WC predicts that ordered Hf0.25Ti0.75O2 (C2/m) ([001] axis strained uniaxially by -1.5%) has a hole effective mass (harmonic mean over directions) of 2.730 mₑ.
SevenNet-l3i5 (machine-learned potential) predicts that Hf4VC5 (R-3m) has a G_VRH of 166.9 GPa, a Hill Young's modulus EH of 408.6 GPa, a single-crystal elastic constant C11 of 461.2 GPa, a single-crystal elastic constant C12 of 129.4 GPa, a single-crystal elastic constant C13 of 147.9 GPa and a single-crystal elastic constant C33 of 447.7 GPa.
MACE-MPA-0 (machine-learned potential) gives zinc-blende CdTe (F-43m) a volume per atom of 36.8 A^3/atom. When it is measured, the volume is 34.01 Å³/atom (diffraction).
AM05 gives ZrSiO4 (F-43m) ((110) biaxial strain, ε = -1.5%) a volume per atom of 23.2 A^3/atom. In the lab, unstrained ZrSiO4 (I41/amd) shows a volume of 10.94 Å³/atom (diffraction).
r²SCAN predicts that L12 PtPd3 (Pm-3m) has a volume per atom of 15.0 A^3/atom.
r²SCAN+D4 gives CuPt-ordered In0.5Ga0.5Sb (R3m) (remark: doubtful: it includes the strain energy of another functional's geometry) a formation enthalpy of -0.19 eV/atom.
PBE predicts that AgCuHgI4 (P222) ((001) biaxial strain, ε = -1%) has a cell length a of 6.212 angstrom, a cell parameter along the b axis of 6.355 angstrom, a unit cell dimension c of 6.615 angstrom, a mass per unit volume of 5.593 g cm⁻³, a mean NN distance of 2.699 angstrom and a shortest Ag–neighbor distance in the first coordination shell of 2.858 angstrom.
LAK predicts that Au2In6Sn (P-3m1) has a calculated bandgap of 0.00 eV.